Benchmark for FeP4O11 (P-1)

### Volume
| source | value | notes |
|---|---|---|
| r2SCAN+U | 12.75 Å³/atom | calculated |
| measured | 12.67 Å³/atom | 293 K, diffraction |